Calculated properties

When Al2As3In [P3m1, No. 156] is calculated with PBE, the computed direct band gap is 0.662 eV.
When N2RuZr [R-3m, No. 166] ([11-20] axis strained uniaxially by +3%) is calculated with optB88-vdW, the mean atomic volume is 11 Å³/atom.
When O9Pb3SnZr2 [P4mm, No. 99] is calculated with PBEsol, the average electron effective mass is 0.34 m_0.
We ran PBEsol on zinc-blende aluminum monophosphide [F-43m, No. 216] (remark: without LO-TO splitting) and found that its top zone-centre optical mode is 435 1/cm. Experiment gives AlP (F-43m) a zone-centre TO phonon of 54.6 meV (300 K).
We ran vdW-DF2 on Pt [Fm-3m] and found that its mean atomic volume is 17 Å³/atom. Measurements on it find a volume of 15.08 Å³/atom (diffraction).
We ran PBEsol on tetragonal tungstia [P4/nmm, No. 129] ((001) plane strained biaxially by +0.75%) (remark: doubtful) and found that its average electron effective mass is 0.24 m_0. In experiments on unstrained WO3 (P21/c), the electron mass is 0.9 m_e (298 K, approximate value).
We ran MACE-MPA-0 (machine-learned potential) on Al4CoPtRh2 [P4/mmm, No. 123] (remark: without LO-TO splitting) and found that its top zone-centre optical mode is 351 1/cm.
When ordered CaBr1.5Cl0.5 [Pm, No. 6] ([001] axis strained uniaxially by -1.2%) is calculated with PBEsol, the mean atomic volume is 31 Å³/atom.
We ran PET-OMat-S (machine-learned potential) on C2HfSi [P3m1, No. 156] and found that its formation energy per atom is 0.3 eV/atom.
We ran MACE-MPA-0 (machine-learned potential) on Cd2In2O5 [P6_3/mmc, No. 194] and found that its G_Hill is 25.65 GPa, its E_VRH is 71.69 GPa, its single-crystal elastic constant C11 is 157.5 GPa, its single-crystal elastic constant C12 is 119.7 GPa, its single-crystal elastic constant C13 is 78.82 GPa and its single-crystal elastic constant C33 is 180.1 GPa.
When BaO9Sr2Zr3 [P4/mmm, No. 123] is calculated with PBE (remark: doubtful: it includes the strain energy of another functional's geometry), the formation energy per atom is -3.2 eV/atom.
We ran PBE on PdPtNi2 [Pmm2] and found that its magnetization M is 0.6 Bohr magnetons per atom.